Computed values

TiO2 (P3221)
functional: LAK
remark: doubtful
hole effective mass m_h* harmonically averaged over directions: 1.771 m_e
measured: TiO2 (anatase, I41/amd): hole mass 0.8 m_e (298 K)

willemite-II Si3N4, at 4 GPa
functional: DFT (PBEsol)
lowest optical phonon frequency at Γ (imaginary shown as negative): 271.4 cm^-1
average high-frequency dielectric constant: 4.710
measured: Si3N4 (P63/m) at ambient pressure: electronic permittivity 4

ordered Hf0.5Ti0.5S2 (Cmmm), +3% biaxial strain in the (001) plane
functional: DFT (PBE)
remark: doubtful: the gap is so narrow that the bands may be crossed or inverted
computed lowest direct band-gap energy E_dir: 0.070 eV

lacunar spinel Mo4AlS8 (F-43m)
functional: DFT (PBEsol)
total magnetic moment per atom: 0.04 Bohr magnetons per atom

ordered W0.25Mo0.75S2 (Pmm2), -2.4% biaxial strain in the (010) plane
functional: PET-OMat-S+D3(BJ) (machine-learned potential)
energy difference ΔE with respect to the unstrained lattice: 16.75 meV per atom
mean biaxial stress (tension positive): -6.528 GPa

Ga3Al3AsP5 (P1)
functional: SevenNet-l3i5 (machine-learned potential)
V/N: 21.2 Å³/atom

PbSiCSn (R3m), at 3 GPa
functional: WC
electronic density of states near the Fermi level (within about 0.2 eV): 0.325 states/eV per atom

strontium iron bismuth oxide Sr2FeBiO6 (Fm-3m)
functional: LAK
remark: not the ground state; doubtful
V/N: 13.7 Å³/atom